{"compound": "Hf4AuAgAl6", "space_group": "C2/m", "system": "neutral Au-on-Hf antisite (next to 2 Ag, 9 Al, 1 Au and 4 Hf), 36-atom cell, from the pure elements", "method": "PET-OMAD-S (machine-learned potential)", "E_form [eV]": 0.81}
{"compound": "Ga3AsSb2", "space_group": "P3m1", "system": "Se atom occupying an As lattice site, substituted fraction x = 1/4", "method": "PBE", "lattice parameter a [Å]": 4.330, "c [Å]": 10.50, "average distance from the dopant site to its 4 nearest neighbors [Å]": 2.664, "change in cell volume per atom [%]": 1.591}
{"compound": "(100)-oriented beta-copper gallium oxide surface", "system": "10.7 Å slab", "experiment": "CuGaO2 (Pna21): optical gap = 1.47 eV (at an unstated temperature, by diffuse reflectance, on a powder)", "method": "PBEsol", "theoretical min. direct gap [eV]": 0.371}
{"compound": "Hf5ZrN6", "space_group": "P-3m1", "system": "neutral Hf vacancy (site 1 of 3), 36-atom cell", "method": "PBE", "average nearest-neighbor outward relaxation at the defect site [Å]": 0.083, "maximum change in position of a host atom [Å]": 0.089}
{"compound": "KTaO3", "space_group": "Pm-3m", "system": "neutral K vacancy, 35-atom cell", "method": "r2SCAN", "total magnetization of the cell [μ_B]": 1, "largest atomic spin magnetic moment [μ_B]": 0.054}
{"compound": "CdZnS2", "space_group": "R3m", "system": "neutral Zn vacancy, vs. pure elements, 28 atoms/cell", "method": "PBE", "remark": "doubtful: it includes the strain energy of another functional's geometry", "E_form [eV]": 3.90}
{"compound": "montroydite (mercuric oxide)", "space_group": "Pnma", "system": "neutral O vacancy, 32-atom simulation cell, Hg-rich chemical potentials", "method": "r²SCAN+D3(BJ)", "E_form [eV]": 0.50}
{"compound": "GeSc2SeTe3", "space_group": "Imm2", "system": "(010) surface, 14.5 Å film", "method": "HSE06", "theoretical VBM–CBM gap [eV]": 0.88}
{"compound": "TaTi4C5", "space_group": "R-3m", "method": "PBE", "density of states within about 0.4 eV of the Fermi energy [states/eV per atom]": 0.211}
{"compound": "tetragonal barium titanate", "space_group": "P4mm", "experiment": "a = 3.989, c = 4.029 Å (tetragonal perovskite type)", "method": "PBEsol", "lattice parameter a [Å]": 3.962, "c [Å]": 4.061}
{"compound": "AgNiCuAl", "space_group": "P4mm", "system": "(110) surface, 6.2 Å film", "method": "PBEsol", "work function φ [eV]": 4.63}
{"compound": "CdPbO2", "space_group": "P4mm", "method": "PBE0@PBE", "theoretical min. direct gap [eV]": 3.675}
{"compound": "(10-10)-oriented AuAgSn2 surface", "space_group": "P-3m1", "system": "11.2 Å slab", "method": "LDA", "average nearest-neighbour interatomic distance [Å]": 2.744, "slab thickness between the outermost nuclei [Å]": 9.424, "shortest interatomic contact [Å]": 2.734}
{"compound": "(11-20)-oriented SnGe3 surface", "space_group": "P3m1", "system": "8.3-Å-thick slab passivated with hydrogen", "method": "LDA", "conduction band minimum below the vacuum level [eV]": 3.50}
{"compound": "Sn3GeO8", "space_group": "Immm", "system": "neutral Sn vacancy (site 2 of 2), vs. pure elements, 24 atoms/cell", "method": "r2SCAN", "remark": "doubtful: it includes the strain energy of another functional's geometry", "E_form [eV]": 12.45}
{"compound": "B20 ruthenium monosilicide", "system": "Ge atom occupying a Si lattice site, substituted fraction x = 1/16", "method": "PBEsol", "substitution energy [eV]": 0.87}
{"compound": "CdZnSSe", "space_group": "P3m1", "method": "Stillinger-Weber (force field)", "mean atomic volume [Å³/atom]": 23.8}
{"compound": "(10-10)-oriented 4H-silicon carbide surface", "system": "8.0-Å-thick slab passivated with hydrogen", "method": "PBEsol", "valence band maximum below the vacuum level [eV]": 5.00}
{"compound": "tungsten ditelluride", "system": "freestanding sheet", "method": "PBE", "conduction band minimum below the vacuum level [eV]": 3.46}
{"compound": "(100)-oriented CoPtGeSi surface", "space_group": "P21", "system": "9.6 Å slab", "method": "optB86b-vdW", "density of states within about 0.2 eV of the Fermi energy [states/eV per atom]": 0.554}
{"compound": "tantalum nitride", "space_group": "I41md", "experiment": "TaN (ε, P-62m): Young's modulus = 575.65 GPa (293 K)", "method": "r2SCAN", "modulus of rigidity (Hill average) [GPa]": 270.5, "Hill Young's modulus E_H [GPa]": 648.5, "C11 [GPa]": 782.1, "C12 [GPa]": 165.9, "C13 [GPa]": 156.8, "C33 [GPa]": 708.7}
{"compound": "(010)-oriented Al5InN6 surface", "space_group": "C2/m", "system": "13.3 Å slab", "method": "PBEsol", "conduction band minimum below the vacuum level [eV]": 4.05}
{"compound": "(11-20)-oriented MgCdZn2O4 surface", "space_group": "P3m1", "system": "8.3 Å slab", "method": "MACE-MPA-0 (machine-learned potential)", "surface energy [J/m²]": 0.85}
{"compound": "Nb2ZrSnO8", "space_group": "I-42m", "method": "PBEsol", "heat of formation [eV atom⁻¹]": -2.55}
{"compound": "zinc-blende indium phosphide", "space_group": "F-43m", "experiment": "volume = 25.41 Å³/atom (diffraction)", "method": "PBEsol", "mean atomic volume [Å³/atom]": 25.3}
{"compound": "germanium nitride", "space_group": "I-43d", "system": "neutral N vacancy, 28-atom simulation cell, Ge-rich chemical potentials", "method": "PBEsol", "remark": "doubtful: it includes the strain energy of another functional's geometry", "E_form [eV]": 2.28}
{"compound": "(0001)-oriented Mn3Ir surface", "space_group": "P63/mmc", "system": "4.0 Å slab", "method": "PBEsol", "remark": "doubtful", "work function φ [eV]": 5.17}
{"compound": "(100)-oriented HInO2 surface", "space_group": "Pmn21", "system": "8.1 Å slab", "method": "PBE0@PBE", "conduction band minimum below the vacuum level [eV]": 3.77}
{"compound": "GaTeCl", "space_group": "Pnnm", "system": "sheet, 2 layers", "method": "HSE06+D3(BJ)-ATM", "valence band maximum below the vacuum level [eV]": 7.12}
{"compound": "In3Ga3Se2Te4", "space_group": "Cm", "system": "freestanding sheet, 1 monolayer", "method": "PBE+D3(BJ)", "remark": "doubtful", "conduction band minimum below the vacuum level [eV]": 3.94}
{"compound": "nickel ditelluride", "space_group": "Pa-3", "system": "Co atom occupying a Ni lattice site, substituted fraction x = 1/8", "method": "PW91", "remark": "doubtful: it includes the strain energy of another functional's geometry", "substitution energy [eV]": 0.11}
{"compound": "(110)-oriented RuGe surface", "space_group": "Pm-3m", "system": "4.3 Å slab", "method": "r2SCAN", "remark": "doubtful: it includes the strain energy of another functional's geometry", "surface energy [J/m²]": 1.53}